DFT results

trigonal TaV3Ga2C2 (#156) | r2SCAN | density of states within about 0.2 eV of the Fermi level: 0.547 states/eV per atom
trigonal Zr2SSeTe2 (#156), at 1 GPa | SOGGA11 | density of states within about 0.2 eV of the Fermi level: 0.192 states/eV per atom
Ta4Nb3 (P6/mmm) | r2SCAN | lattice constant a: 5.211 Å | lattice constant c: 5.487 Å | density: 12.90 g/cm³ | mean distance to the nearest neighbour: 2.712 Å | shortest distance from Nb to its first shell of neighbours: 2.606 Å | longest distance from Nb to its first shell of neighbours: 2.606 Å
tetragonal KHI2 (#140) | LDA | energy of formation: -1.06 eV/atom
orthorhombic YTaN2O (#26) | HSE06 | mean electron mass: 0.59 m_e
2H-ScCuO2 (#194), uniaxial [1-100] strain of -3% | HSE06 | calculated band gap: 3.56 eV; vs measured: unstrained ScCuO2 (phase not stated): optical gap 3.3 eV
wurtzite GaP (P63mc), at 2 GPa | r2SCAN | lowest optical phonon at the zone centre (negative if imaginary): 79.85 cm⁻¹ | mean electronic relative permittivity: 9.107 | long-wavelength refractive index (mean over directions): 3.018; vs measured: GaP (F-43m) at ambient pressure: refractive index 3.02; GaP (cubic, F-43m) at ambient pressure: electronic permittivity 9
orthorhombic CrPt4Pd (#47) | PBEsol | density of states within about 0.4 eV of the Fermi level: 1.234 states/eV per atom | spin polarisation near the Fermi level: 18.06 % | highest zone-centre vibration of the computed cell: 229.1 cm⁻¹ | largest spin moment on one atom: 1.397 μB
triclinic K2Sn2Se5S (#1) | r2SCAN | lattice constant a: 6.964 Å | lattice constant b: 7.033 Å | lattice constant c: 8.023 Å | density: 3.909 g/cm³ | mean distance to the nearest neighbour: 2.650 Å
Mg3Zr2 (R-3m) | r2SCAN | lowest optical phonon at the zone centre (negative if imaginary): 64.72 cm⁻¹
SrCuAsF (P4/nmm), +1.12% shear strain between [100] and [001] | PBEsol | calculated band gap: 0.00 eV
Mg2OS (Cm) | PBEsol | energy of formation: -1.95 eV/atom
YCo3NiSn (P2/m) | r2SCAN | net moment: 0.91 μB/atom
hexagonal Ba2CuZnSn2 (#187) | LDA+SOC (remark: doubtful: it includes the strain energy of another functional's geometry) | energy of formation: -0.45 eV/atom
cubic ZrHfRu2 (#225), lattice fixed to that of ZrNbRu2 | r2SCAN | density of states within about 0.2 eV of the Fermi level: 0.186 states/eV per atom | mean Fermi velocity: 5.190 10⁵ m/s | Drude plasma energy (mean over directions): 4.467 eV | resistivity times mean free path, ρλ (mean over directions): 19.49 10⁻¹⁶ Ω m²
rutile TiO2 (P42/mnm), at 2.5 GPa | BLYP | volume: 10.8 Å³/atom; vs measured: TiO2 (P42/mnm) at ambient pressure: volume 10.39 Å³/atom (300 K, diffraction)